DFT results

formula  space group  case  functional  remark  result  measured
ordered NiGe0.5Si0.5  No. 26  (001) in-plane biaxial strain of +2.4%  GGA-PBEsol  -  distance from germanium to the furthest atom in its first coordination sphere 2.435 Å; lattice strain Δd/d0 of the (001) planes -1.999 %  -
WGePbO6  P2  -  GGA-PBEsol  -  average electron effective mass 1.39 mₑ  -
H2CdO2  P-3m1  -  PBE+D3(BJ)  -  lowest Γ-point phonon frequency excluding acoustic modes (imaginary reported as negative) 231.8 1/cm; mean high-frequency relative permittivity 3.532; long-wavelength index of refraction (isotropic average) 1.879; birefringence Δn (ne − no) -0.206  refractive index = 1.7 (at 589 nm, least principal value)
NbSi7C8  P3m1  -1.5% biaxial strain in the (0001) plane  GGA-PBEsol  doubtful: the average over energy may be far from the value at the Fermi level itself, and can even change the other way  density of states within about 0.4 eV of the Fermi energy 0.134 states/eV per atom  -
omeiite (OsAs2)  -  -  GGA-PBEsol  -  calculated density 11.16 g/cc; mean nearest-neighbour (NN) spacing 2.442 Å; lattice constant a 5.428 Å; b lattice parameter 6.194 Å; cell parameter along the c axis 3.010 Å; avg. NN distance at the Os site (6 neighbors) 2.470 Å  density = 11.2 g/cm³ (omeiite, 298 K, calculated from cell of natural mineral, about 14% Ru on Os site, X-ray cell), a = 5.412, b = 6.19, c = 3.013 Å (on the paper's own axes)
W2MoTe6  P3m1  -  HSE06@PBE  -  computed energy gap 1.2 eV  -
Cd3Zn3C2Te2  No. 35  -  GGA-PBE  -  density of states within about 0.2 eV of the Fermi energy 0.232 states/eV per atom  -
MnSe  R-3m  -  GGA-PBE  -  maximum local spin moment 3.990 Bohr magnetons  -
GaAl2As3  I-4m2  -  GGA-PBE  -  bulk modulus K 64 GPa  -
TaW2MoN4  No. 38  -  PET-OMat-S (machine-learned potential)  -  average volume per atom 10 Å^3/atom  -
L12 Pd3Fe  Pm-3m  -  GGA-PBE  -  net magnetic moment μ 1.1 μ_B/atom  saturation moment per atom = 0.975 μB (Cu3Au type (L1_2))
In2GaP3  No. 44  -  GGA-PBEsol  -  GH 37.60 GPa; aggregate Young's modulus Y (VRH) 96.07 GPa; Poisson's ratio (Hill) 0.277; empirical-model Hv 5.678 GPa; isotropic aggregate VP 5.142 km s⁻¹  -
NbMo3N4  P2/m  -1% uniaxial strain along [001]  r²SCAN  -  average volume per atom 10 Å^3/atom  -
Mn2PI  No. 8  [100] axis strained uniaxially by -3%  PBE+U  -  net magnetic moment μ 0.0 μ_B/atom  -
ordered Sc0.25Al0.75N  No. 156  cell parameters taken from GaAl3N4  HSE  -  computed minimum direct band gap 4.294 eV  -
Ag2HgSiO4  No. 7  [010] axis strained uniaxially by +0.8%  GGA-PBEsol  -  energy difference ΔE with respect to the unstrained lattice 0.151 meV/atom; stress along the uniaxial loading direction (positive for tension) 0.514 GPa  -
L10 FeNi  No. 123  -  r²SCAN  doubtful: it includes the strain energy of another functional's geometry  ΔHf -0.1 eV/atom  -
Zn3S2Te  No. 119  (001) in-plane biaxial strain of -3%  r²SCAN  -  average volume per atom 22 Å^3/atom  -
NiRhAl3  No. 156  -  GGA-PBE  -  density of states within about 0.2 eV of the Fermi energy 0.408 states/eV per atom  -
TaMoAs2Cl2  No. 187  cell parameters taken from TaMoP2Cl2  r2SCAN+rVV10  -  density of states within about 0.2 eV of the Fermi energy 0.587 states/eV per atom  -
Pt2Au  No. 164  -  PW91  -  computed energy gap 0.0 eV  -
Ta3VO10  Pm  at 9 GPa  DFT-LDA  doubtful  average electron effective mass 1.29 mₑ  -
HgTe2I  No. 51  -  GGA-PBEsol  -  ΔHf -0.1 eV/atom  -
HgTi3  No. 221  -  GGA-PBE  -  average volume per atom 18 Å^3/atom  volume = 18.07 Å³/atom (diffraction)